Computed values

crystal; symmetry; system; functional; result; experiment
PdNiSi2; Pmn21; -; LDA; mean density of states in a window of roughly ±0.2 eV centred on EF 0.291 states/eV per atom; -
InGaAlAs3; Cm; -; PET-MAD-S 1.6 (machine-learned potential); formation energy -0.5 eV per atom; -
ordered Zr0.5Ti0.5Si0.5Ge0.5; Pm; -; MACE-MPA-0 (machine-learned potential); volume 17 Å³/atom; -
1T-RhTe2; P-3m1; -1.2% biaxial strain in the (0001) plane; PBEsol; εzz (z normal to the (0001) plane) 1.399 %; -
ordered HfSn0.5Si0.5O4; I-4m2; -1.2% strain applied along the [110] axis; PBE; "hole effective mass (harmonic mean over directions) 3.736 m₀; strain energy per atom 0.684 meV atom⁻¹; uniaxial stress σ (positive in tension) -1.500 GPa"; -
Ni3Au3Sn2; R-3m; ε_biax = +3% in the (10-10) plane, all other strains zero; r2SCAN; "average nearest-neighbor distance 2.632 Å; minimum first-shell distance around Sn 2.539 Å; longest Sn bond length in the first coordination shell 2.990 Å"; -
rock-salt MgSe; Fm-3m; -; PET-OMAD-S (machine-learned potential); volume 20 Å³/atom; -
ZrO2; Pca21; -; PBEsol; "density 6.069 g cm⁻³; average nearest-neighbor distance 2.068 Å; a 5.259 Å; unit-cell edge length b 5.054 Å; c-axis lattice parameter 5.074 Å; smallest separation between any zirconium atom and another atom 2.037 Å"; "a = 5.26, b = 5.068, c = 5.077 Å (diffraction, on the paper's own axes); ZrO2 (baddeleyite, P21/c): density 5.69 g/cm³ (specific gravity of pigment)"
ZrV3O8; C2/m; -2% strain applied along the [010] axis; PBEsol; "a 9.209 Å; unit-cell edge length b 5.797 Å; c-axis lattice parameter 4.652 Å; density 4.975 g cm⁻³; average nearest-neighbor distance 1.915 Å; minimum first-shell distance around Zr 2.062 Å"; -
Hf4TiC2N3; R3m; +0.75% strain applied along the [0001] axis; r2SCAN; "mean density of states in a window of roughly ±0.2 eV centred on EF 0.247 states/eV per atom; strain energy per atom 0.930 meV atom⁻¹; uniaxial stress σ (positive in tension) 3.346 GPa"; -
ordered W0.5Mo0.5Co3; P-6m2; -1% strain applied along the [0001] axis; PBE; calculated band gap Eg 0.0 eV; -
ordered InP0.5As0.25Sb0.25; P-4m2; (001) biaxial strain, ε = -0.75%; PW91; volume 29 Å³/atom; -